| Crystal | Symmetry | Case | Theory | Remark | Result | experimental value |
|---|---|---|---|---|---|---|
| indium scandium gallium oxide InScGa2O6 | R3 | Al_Sc, substituted fraction x = 1/4 | r²SCAN | - | a 5.157 Å; cell length c 13.91 Å; average distance from the dopant site to its 6 nearest neighbors 1.976 Å; relative change in volume per atom -1.854 % | - |
| Ge1 O8 Si2 Sn1 | C2 | - | r²SCAN | - | K_0 16 GPa | - |
| hafnium zirconium selenide Hf3ZrSe8 | C2/m | sheet, 2 ML | r²SCAN+D3(BJ) | - | cleavage energy 0.36 J/m^2 | - |
| B1 ZnO(001) surface | - | slab thickness = 19.2 Å | GLLB-SC | - | calculated lowest direct band-gap energy E_dir 3.495 eV | bulk ZnO (wurtzite, P63mc): band gap = 3.4 eV (300 K) |
| europium sulfide EuS | Fm-3m | - | r²SCAN | - | calculated bandgap 0.00 eV | band gap = 1.7 eV (NaCl type) |
| tantalum niobium tungsten carbide TaNbWC3 | I4mm | (110) surface, slab thickness = 8.8 Å | PBE | doubtful: it includes the strain energy of another functional's geometry | surface energy γ 1.30 J/m^2 | - |
| chalcopyrite-type CuPN2(110) surface | - | slab thickness = 7.7 Å | LDA | - | surface energy γ 1.97 J/m^2 | - |
| platinum germanide PtGe2 | Pnnm | (100) surface, slab thickness = 11.5 Å | PBEsol | - | calculated bandgap 0.00 eV | bulk PtGe2 (Pnnm): band gap = 0 eV (metallic, no gap) |
| H1 In1 O2 | Pmn2_1 | P_O (4-fold site), substituted fraction x = 1/16 | PW91 | - | net spin magnetic moment per cell 1 μ_B; maximum atom-resolved spin moment 0.291 μ_B | - |
| Ba1 F1 P1 Zn1 | P4/nmm | - | PET-MAD-S 1.6+D3(BJ) (machine-learned potential) | - | average volume per atom 19.9 Å³/atom | volume = 20.42 Å³/atom (293 K, diffraction) |
| Al1 As2 B1(11-20) surface | R3m | slab thickness = 9.1 Å | LAK | - | ionisation energy 5.15 eV | - |
| tin silicide SnSi7 | P3m1 | P_Si (site 1 of 7), substituted fraction x = 1/28 | r²SCAN | - | substitution energy E_sub 0.27 eV | - |